DFT results

Calculations on an I dopant on a Te site (site 2 of 2) in trigonal Hf4TaS6Te4 (P-3m1, trigonal) (site fraction 1/16) with rev-vdW-DF2 (remark: doubtful: it includes the strain energy of another functional's geometry) yield an energy of substitution of -0.30 eV.
With HSE06@PBE, we obtain for orthorhombic TeO3 (Pnma, orthorhombic) a computed smallest valence-to-conduction band gap at the same k-point of 2.449 eV.
With HSE03, we obtain for Sc6Ga2AlInN10 (Amm2) (remark: doubtful: it includes the strain energy of another functional's geometry) a ΔH_mix relative to Sc3GaAlN5 (I4mm) and Sc3GaInN5 (I4mm) of 8.548 meV per atom.
Calculations on a sheet of hexagonal BP (P63/mmc, hexagonal) (thickness 1 layer) with DFT (LDA) yield an EA of 4.45 eV.
Calculations on Ge2SnSiO8 (Immm) with DFT (PBEsol) yield a computed maximum gap around the Fermi energy of 1.930 eV and a computed occupied-unoccupied gap of 1.930 eV.
Calculations on a sheet of ZnSiCl6 with DFT (r2SCAN) yield an average electron effective mass of 2.63 m0.
With HSE06@PBE, we obtain for a sheet of Ga2SeS (P63mc) (3 layers) a computed bandgap energy of 2.13 eV.
Calculations on a Mn dopant on a Mo site in hexagonal MoCu2Rh (P-6m2, hexagonal) (dopant: Mn, 25%) with DFT (LDA) yield a cell parameter a of 2.592 angstrom, a lattice constant c of 8.593 angstrom, a mean distance between the dopant and its 12 nearest neighbours of 2.601 angstrom and a change in cell volume per atom of -2.683 %.
With DFT (LDA), we obtain for BN (P-6m2) an atomic volume of 8.5 Å³/atom. Experimentally, BN (F-43m) has a volume of 5.91 Å³/atom (diffraction).
Calculations on a (1 1 1)-oriented surface of cubic SrF2 (10.1 Å thin film) with HSE06@PBE yield an EA of 1.17 eV.
Calculations on Cu2ZrPd (P4/mmm) with DFT (PBEsol) yield a computed bandgap energy of 0.00 eV.
Calculations on a neutral vacant Pd site in tetragonal Lu2Pd2Pb (P4/mbm, tetragonal) (30-atom simulation cell, with respect to the elemental phases) with DFT (PBEsol) (remark: doubtful) yield a defect formation enthalpy ΔH_f of 1.67 eV.
With rigid-ion Morse (force field), we obtain for cubic SrSnO3 a polycrystalline shear modulus in the Voigt-Reuss-Hill approximation of 92.96 GPa, a Young's modulus E in the Hill approximation of 232.5 GPa, an elastic stiffness coefficient c11 of 288.3 GPa, an elastic stiffness coefficient c12 of 88.63 GPa, an elastic stiffness coefficient c44 of 88.63 GPa and a Hill-averaged Poisson ratio of 0.250.
Calculations on a Ga dopant on a Zn site in tetragonal Ag2ZnO4 (I41/amd, tetragonal) (site fraction 1/4) with DFT (PBE) (remark: doubtful) yield a net spin magnetization integrated over the cell of 0.000 Bohr magnetons and a maximum local spin moment of 0.000 Bohr magnetons.
Calculations on SnPbTe2 (P4/mmm) with SevenNet-l3i5 (machine-learned potential) yield an incompressibility of 38 GPa.
Calculations on anti-NiAs-type NbN with AM05 yield a computed bandgap energy of 0.00 eV. Measurements on NbN (Fm-3m) find a band gap of 0 eV (a metal, no gap).
Calculations on a (1 1 0)-oriented surface of cubic CsRbPtCl6 (F-43m, cubic) (3.7 Å thin film) with HSE06@PBE yield an ionisation energy of 7.75 eV.
Calculations on a (1 0 0)-oriented surface of orthorhombic PtPdSi2 (Pmn21, orthorhombic) (3.5 Å thin film) with rev-vdW-DF2 yield a density of states within about 0.2 eV of the Fermi energy of 0.599 states/eV per atom.
With DFT (PBEsol), we obtain for a neutral N interstitial in ScAlN2 (R-3m) (32-atom cell, from the pure elements) (remark: doubtful: it includes the strain energy of another functional's geometry) a defect formation enthalpy ΔH_f of 3.35 eV.
Calculations on monoclinic Ti3IrSi4 (Pm, monoclinic) with DFT (PBEsol) yield a cell parameter a of 4.896 angstrom, a b of 3.765 angstrom and a lattice constant c of 6.133 angstrom.
Calculations on a (111) film of Ni3Pd (ca. 8 Å thick, outermost nickel exchanged for gold) with DFT (PBEsol) (remark: doubtful) yield a total magnetic moment per atom of 0.30 μB/atom.
Calculations on a neutral Cu interstitial defect in trigonal ordered WS0.25Se1.75 (P3m1, trigonal) (36-atom simulation cell, with respect to the elemental phases) with DFT (LDA) (remark: doubtful: it includes the strain energy of another functional's geometry) yield a defect formation enthalpy ΔH_f of 1.62 eV.
With DFT (PBE), we obtain for a (0 0 1)-oriented surface of scheelite-type ZrSiO4 (8.0 Å thin film) an ionisation energy of 7.39 eV.
With DFT (r2SCAN), we obtain for a (11-20)-oriented surface of trigonal SrAlSnH (P3m1, trigonal) (4.5 Å thin film) a film thickness t from the outermost nuclear positions of 4.405 angstrom and a minimum interatomic distance of 1.668 angstrom.